Computed values

crystal	space group	system	measured	functional	remark	result
TiMoSe2Te2	P-6m2	-	-	rev-vdW-DF2	-	DOS near E$_F$ (about ±0.2 eV) 0.448 states/eV per atom
chalcopyrite CuAlS$_2$	-	-	electron mass 0.12 m_e (single crystal, exciton reflectivity analysis)	PBEsol	-	electron effective mass m* 0.20 m_0
beta-tridymite SiO$_2$	P6$_3$/mmc	-1% axial strain in the [1$\bar{1}$00] direction	-	Tersoff (force field)	-	strain energy E$_s$ 0.412 meV/atom; stress along the uniaxial loading direction (positive for tension) -0.756 GPa
GePbCSn	P$\bar{4}$m2	(001) in-plane biaxial strain of -2.4%	-	PBE	-	mean in-plane stress σ$_∥$ (positive = tensile) -1.969 GPa
InAlAsP	Pmm2	-2% axial strain in the [100] direction	-	PBEsol	-	V/N 24 Å^3/atom
CdZn$_2$O$_3$	Cm	-	-	r2SCAN+rVV10	doubtful: it includes the strain energy of another functional's geometry	formation energy per atom -1.5 eV atom⁻¹
Ruddlesden-Popper Sr$_2$SnO$_4$	I4/mmm	(100) in-plane biaxial strain of +1%	-	rigid-ion Morse (force field)	-	strain energy E$_s$ 2.167 meV/atom; mean in-plane stress σ$_∥$ (positive = tensile) 2.262 GPa
ReCuPt4Ga2	R-3m	-	-	PBEsol	-	mean distance to the closest neighbouring atom 2.564 Å; a-axis length 4.299 Å; ⟨d⟩ from the Cu site to its 8 NNs 2.591 Å
Y$_3$ScIn$_4$B$_4$N$_{12}$	P3m1	-	-	PET-MAD-S 1.6 (machine-learned potential)	-	formation energy per atom -0.6 eV atom⁻¹
cubic perovskite PbSnO3	Pm-3m	at 9 GPa	PbSnO3 (Fd-3m) at ambient pressure: band gap 2.8 eV (powder, UV-vis diffuse reflectance)	GW (G0W0@PBE)	-	calculated band-gap energy 3.0 eV
In$_3$Au	Fm$\bar{3}$m	-	-	PBE	without LO-TO splitting	highest-frequency Γ mode without LO–TO splitting 101 cm-1
Ba2CuS3	P-6	on the lattice of Ba2CuSe3	-	PBE	-	mean distance to the closest neighbouring atom 2.592 Å; first-shell ⟨d⟩ at the S site 2.280 Å
NaLaTi$_2$O$_6$	P4/mmm	-1.2% axial strain in the [010] direction	-	PBEsol	-	calculated band-gap energy 2.0 eV
ZrGeSi$_2$O$_8$	I$\bar{4}$	(001) in-plane biaxial strain of -0.75%	-	PBEsol	doubtful	direction-averaged hole mass m$_h$ (harmonic mean) 1.319 m_0
YAlN2	Cm	on the lattice of InAlN2	-	PBE	-	lowest zone-center optical phonon frequency (negative if imaginary) 50.04 cm-1; one-third of the trace of the high-frequency dielectric tensor 6.384; directionally averaged long-wavelength refractive index 2.527
GaAlO3	R-3	-	-	PBEsol	-	a-axis length 4.888 Å; cell length c 13.26 Å; ρ$_{calc}$ 5.253 g/cm3; mean distance to the closest neighbouring atom 1.885 Å